We ran r²SCAN+D3(BJ) on CN6O (space group Pnma, #62) ((001) in-plane biaxial strain of +1.5%) (remark: doubtful: the pseudopotential, basis or grid may have caused an error) and found that its energy difference ΔE with respect to the unstrained lattice is -0.241 meV atom⁻¹ and its mean in-plane stress (negative in compression) is 0.362 GPa.
When LaPt4Ag (space group F-43m, #216) is calculated with r²SCAN, the volume is 18.6 Å³ per atom.
When Pt2PdSi2 (space group P4/mbm) is calculated with HSE06, the density of states within about 0.2 eV of the Fermi energy is 0.101 states/eV per atom.
When Fe3Sn (space group Pm-3n, #223) is calculated with PET-OMat-S (machine-learned potential), the Hill shear modulus is 31.24 GPa, the polycrystalline Young's modulus (Hill) is 85.98 GPa, the C11 is 243.1 GPa, the C12 is 52.04 GPa, the C44 is 11.31 GPa and the ν (Hill average) is 0.376.
When Nb2WReS8 (space group Pmm2, #25) is calculated with N12 (remark: doubtful: it includes the strain energy of another functional's geometry), the ΔHf is -0.78 eV atom⁻¹.
When Ga4B3P7 (space group R3, #146) is calculated with HSE06+BSE, the n at 589 nm including e–h interaction is 3.546.
When HgGa2S2Se2 (space group P1, #1) is calculated with PBEsol, the lowest optical-branch frequency at the BZ center (negative for an imaginary mode) is 50.69 cm⁻¹.
When Na2FeC5N6H4O3 (space group Pnnm, #58) ((001) in-plane biaxial strain of -1%) is calculated with PBEsol, the calculated minimum direct energy gap is 2.357 eV. Experimentally, unstrained Na2FeC5N6H4O3 (Pnnm) has an optical gap of 2.5 eV (single crystal, along c, 100 K, polarized absorption).
We ran MACE-MPA-0 (machine-learned potential) on ordered Zr0.5Ti2.5N4 (space group Cmmm, #65) and found that its ΔHf is -1.31 eV atom⁻¹.
When KCdBiBr6 (space group P312, #149) is calculated with r²SCAN (remark: doubtful: two programs disagree under PBEsol), the harmonic mean of the directional hole effective masses is 5.173 m0.
When CsHTe (space group P21/m) is calculated with HSE06, the volume is 41.2 Å³ per atom.
We ran MS-B86bl on IrSn (space group R-3m, #166) and found that its density of states within about 0.4 eV of the Fermi energy is 0.592 states/eV per atom.